Simulation summary

## SrNb2C2 (space group P2/m), -1% biaxial strain in the (001) plane
GGA-PBEsol results
volume: 17 Å³/atom

## SnS (space group P63mc)
GW (G₀W₀@PBE) results
calculated VBM–CBM gap: 0.9 eV
measured: SnS (orthorhombic layered, Pnma): band gap 1.15 eV (80 K, optical absorption)

## ω-titanium
DFT-LDA results
remark: without LO-TO splitting
highest-frequency Γ mode without LO–TO splitting: 224 cm^-1

## 6H-zinc sulphide (space group P6₃mc, hexagonal), under biaxial strain of -0.8% in the (0001) plane
GGA-PBEsol results
unit cell dimension a: 3.757 Å
c: 18.68 Å
mass density: 4.251 g/cm3
⟨dNN⟩: 2.310 Å
minimum first-shell distance around Zn: 2.310 Å
longest Zn–X distance (X = first-shell neighbor): 2.321 Å
measured: unstrained ZnS (6H, P63mc): a = 3.82, c = 18.71 Å, density 4.099 g/cm³

## Tl₂Y₂S₃O (space group Pm, monoclinic), +2% biaxial strain parallel to (001), zero out-of-plane strain
HSE06@PBE results
calculated minimum direct band gap: 2.516 eV

## VReS₄, 2D sheet, -1% in-plane biaxial strain
GGA-PBEsol results
elastic strain energy: 3.304 meV/atom
average in-plane stress σ2D (+ tensile, − compressive): -1.748 N/m

## HfZrVN₃ (space group P-3m1, trigonal), ordered, space group P-3m1, 33% unlike pairs
WC results
remark: doubtful: it includes the strain energy of another functional's geometry
energy relative to the P3m1 ordering: 0.423 meV/atom

## AlBNP (space group P-6m2, hexagonal), under biaxial strain of -2.4% in the (0001) plane
r²SCAN results
calculated VBM–CBM gap: 0.9 eV

## Ag₃Cu₃Al₂ (space group R-3m, rhombohedral)
vdW-DF-cx results
remark: doubtful: it includes the strain energy of another functional's geometry
ΔHf: 0.0 eV/atom

## KNaGeF₆ (space group F-43m, cubic), under biaxial strain of -0.5% in the (001) plane
GW (G₀W₀@PBE) results
calculated minimum direct band gap: 10.38 eV

## Y₂CuGa₈ (space group P4/mmm, tetragonal)
r²SCAN results
near-Fermi-level density of states (DOS, window half-width ≈ 0.4 eV): 0.350 states/eV per atom

## SrGa₂In₂ (space group Imm2, orthorhombic)
PET-MAD-S 1.6 (machine-learned potential) results
volume: 25 Å³/atom

## iridium (Ir)
GGA-PBEsol results
K0: 385 GPa
measured: bulk modulus 364 GPa

## WRe (space group Cmmm)
SevenNet-l3i5 (machine-learned potential) results
volume: 16 Å³/atom

## CdZn₅O₆ (space group Cm, monoclinic), +2.4% biaxial strain parallel to (100), zero out-of-plane strain
revPBE results
elastic strain energy: 12.93 meV/atom
mean biaxial stress (tension positive): 6.319 GPa

## GeMnO₃ (space group R-3, rhombohedral), same cell size and shape as GeTiO₃
DFT-LDA results
net magnetization: 0.6 Bohr magnetons per atom